When orthorhombic ScFeSi3 (Cmmm) is calculated with DFT-PBE, the formation energy is -0.49 eV/atom.
We ran DFT-PBEsol on Pt2NCl (P42) and found that its density of states within about 0.4 eV of the Fermi level is 0.619 states/eV per atom.
When a sheet of BiSb3Te6 is calculated with DFT-r2SCAN, the ionization potential is 5.16 eV.
In the lab, AgAlS2 (I-42d) shows a volume of 20.80 Å³/atom (diffraction). We ran DFT-PBEsol on chalcopyrite silver aluminum sulfide and found that its volume is 20.7 Å³/atom.